Compound, Symmetry, experimental value, Method, Cell volume per atom [Å³ per atom]
Sc₃O₃(AsO₄), R3m, -, DFT (r2SCAN), 13.6
La₂Sc₃Sn₄, P2₁/c, -, DFT (r2SCAN), 27.1
Cs₃KRu₂O₈, P3̄m1, -, DFT (r2SCAN), 21.4
Rb3Ce2TmS6, C2/m, -, r2SCAN+rVV10, 28.4
ilmenite CoMnO₃, -, -, r2SCAN+U, 9.7
Ce₂Ni₂Zn, Immm, -, DFT (r2SCAN), 18.7
Fe₃Co₅, P4/mmm, -, DFT (r2SCAN), 11.3
Ba₂FeUS₅, Cmc2₁, -, r2SCAN+rVV10, 25.8
TmRu₃B₂, P6/mmm, volume 12.97 Å³/atom (diffraction), DFT (r2SCAN), 12.9
HgAu2Se2, C2/m, -, r2SCAN+rVV10, 25.9
Rb₂SOF₄, Cmcm, -, DFT (r2SCAN), 17.4
RbNpO₃, Pm3̄m, -, r2SCAN+U, 16.0
CsTl₂MoBr₈, P2/m, -, r2SCAN+U+rVV10, 33.4
Ti₂MoGe₂, P4/mbm, -, DFT (r2SCAN), 15.6
UPd2Ge2, I4/mmm, -, DFT (r2SCAN), 18.5
Y₄PS₃, Pm3̄m, -, DFT (r2SCAN), 21.5